DFT results

Q: What does PBE+D3 give for a two-dimensional structure of α-tin(II) oxide (P4/nmm) (2 monolayers)?
A: The E_vac − E_VBM is 4.52 eV.
When SnO (P4/nmm) is measured, the ionisation energy is 4.65 eV (film, p-type, measured in air, photoelectron spectroscopy in air).

Task: estimate the PET-OMat-S (machine-learned potential) result for a Mn(Si) center in hexagonal ordered Si₀.₅Ge₀.₅ (P-6m2) (on 1 of 18 sublattice sites).
Answer: ΔE_sub 1.84 eV

Q: What does DFT (PBE) give for the (0001) surface of alpha-aluminum(III) oxide (R-3c) (film thickness 4.4 Å)?
A: The theoretical smallest valence-to-conduction band gap at the same k-point is 3.341 eV.
In the lab, bulk Al2O3 (α, corundum, R-3c) shows a band gap of 8.75 eV.

Task: estimate the DFT (PBEsol) result for tetragonal KFe₂As₂ (I4/mmm).
Answer: unit cell dimension a 3.691 Å and lattice constant c 13.86 Å
Experimentally, KFe2As2 (I4/mmm) has a = 3.842 Å.

Task: estimate the DFT (PBE) result for the (010) surface of monoclinic TiTaAl₆ (C2/m) (film thickness 5.7 Å).
Answer: N(E) within ~0.2 eV of EF 0.718 states/eV per atom

Task: estimate the r2SCAN meta-GGA result for the (101) surface of tetragonal W₄Mo₃ (I4/mmm) (film thickness 9.3 Å).
Answer: surface energy 3.94 J/m^2

Task: estimate the SevenNet-0 (machine-learned potential) result for the (11-20) surface of InGaNAs (P3m1) (3.6 Å film).
Answer: surface energy -0.06 J/m^2

Q: What does DFT-LDA give for the (001) surface of monoclinic ordered Ge₀.₅Si₀.₅O₂ (P2₁) (film thickness 14.0 Å)?
A: The E_vac − E_VBM is 8.20 eV.